Calculated properties

Q: What does r2SCAN meta-GGA give for the orthorhombic ordered Zr₀.₅Ti₀.₅O₂ (010) surface [P2₁2₁2] (film thickness 7.7 Å)?
A: The conduction band minimum below the vacuum level is 3.7 eV.

Task: estimate the DFT-LDA result for a 2D sheet of hexagonal MoPI [P6₃mc] (1-layer) (remark: doubtful: the average over energy may be far from the value at the Fermi level itself, and can even change the other way).
Answer: density of electronic states g(E) within roughly 0.2 eV on either side of the Fermi level 1.131 states/eV per atom

Task: estimate the GGA-PBE result for PtPdSi2 [P21/m].
Answer: a 5.641 Å, lattice parameter b 3.561 Å and unit cell dimension c 6.062 Å

Q: What does PBE+D3(BJ) give for a sheet of TiS2 [P-3m1] (1 layer)?
A: The average nearest-neighbor distance is 2.417 Å, the z_max − z_min of the atomic positions is 2.870 Å and the a is 3.369 Å.

Experiment gives bulk Y2O3 (cubic, Ia-3) a band gap of 5.6 eV.
Task: estimate the BLYP result for the A-type Y₂O₃ (0001) surface (film thickness 17.3 Å).
Answer: calculated bandgap 4.1 eV

When MgSiO3 (perovskite, Pnma) is measured, the bulk modulus is 259.6 GPa (powder, 300 K, synchrotron XRD in diamond anvil cell).
Q: What does SevenNet-0 (machine-learned potential) give for monoclinic MgSiO₃ [C2/m]?
A: The compression modulus is 106 GPa.

Task: estimate the BLYP result for the orthorhombic TiGeO₄ (010) surface [Cmmm] (film thickness 16.3 Å) (remark: doubtful: it includes the strain energy of another functional's geometry).
Answer: surface energy 0.7 J m-2

Task: estimate the MACE-MPA-0+D3(BJ) (machine-learned potential) result for the neutral oxygen interstitial in trigonal TiSnS₃Se [P3m1] (biaxially strained by +1.6% in the (0001) plane, supercell of 24 atoms, pure-element chemical potentials) (remark: doubtful: the cells may differ in a second way, such as a distortion that only some of them made, so their differences needn't come from the stated change).
Answer: energy of formation -1.6 eV